{"compound": "IrAlF6", "space_group": "No. 148", "method": "PBEsol", "average volume per atom [Å³/atom]": 11}
{"compound": "In2Ga4SeS5", "space_group": "No. 8", "method": "SevenNet-l3i5+D3(BJ) (machine-learned potential)", "average volume per atom [Å³/atom]": 24}
{"compound": "diamond (C)", "method": "mBEEF", "average volume per atom [Å³/atom]": 6, "experiment": "volume = 5.67 Å³/atom (323 K, diffraction)"}
{"compound": "HfTa7", "space_group": "No. 123", "method": "GAM", "average volume per atom [Å³/atom]": 19}
{"compound": "LiCo2IO6", "space_group": "No. 146", "system": "biaxially strained by -0.75% in the (10-10) plane", "method": "PBEsol", "average volume per atom [Å³/atom]": 10}
{"compound": "NaAlSiO4", "space_group": "No. 5", "method": "PBEsol", "average volume per atom [Å³/atom]": 13, "experiment": "NaAlSiO4 (P32): volume = 13.44 Å³/atom (300 K, diffraction)"}
{"compound": "ordered PbSe0.5Te0.5", "space_group": "No. 74", "method": "PBEsol", "average volume per atom [Å³/atom]": 31}
{"compound": "Ga5Al3Se5S3", "space_group": "No. 156", "system": "+0.75% [1-100] uniaxial strain", "method": "r²SCAN+D3(BJ)", "average volume per atom [Å³/atom]": 24}
{"compound": "Sc6O", "space_group": "No. 162", "method": "PBEsol", "average volume per atom [Å³/atom]": 20}
{"compound": "Sr2Cu3O5", "space_group": "No. 65", "method": "MACE-MPA-0 (machine-learned potential)", "average volume per atom [Å³/atom]": 14}
{"compound": "In2Al2NAs3", "space_group": "No. 25", "method": "PBEsol", "average volume per atom [Å³/atom]": 22}
{"compound": "rock salt MgTe", "system": "+0.5% [001] uniaxial strain", "method": "HSE06", "average volume per atom [Å³/atom]": 26, "experiment": "unstrained MgTe (P63mc): volume = 32.42 Å³/atom (diffraction)"}